Calculated properties

[SevenNet-l3i5 (machine-learned potential)] BaLaAgS3 in Cmcm: wavenumber of the lowest-lying optical phonon at the Brillouin zone centre (negative if imaginary) = 42.26 cm⁻¹
[r2SCAN+rVV10] TaSn3S5Te2Se in Pm: calculated VBM–CBM gap = 0.00 eV
[PET-OMat-S (machine-learned potential)] In2Al3Sb5 in R3m: E_form = -0.12 eV per atom
[DFT-PBEsol] 4H-ZnS in P63mc, -2% uniaxial strain along [11-20]: average volume per atom = 19.1 Å^3/atom [experimental value: unstrained ZnS (4-layer polytype, P63mc): volume = 19.81 Å³/atom (diffraction)]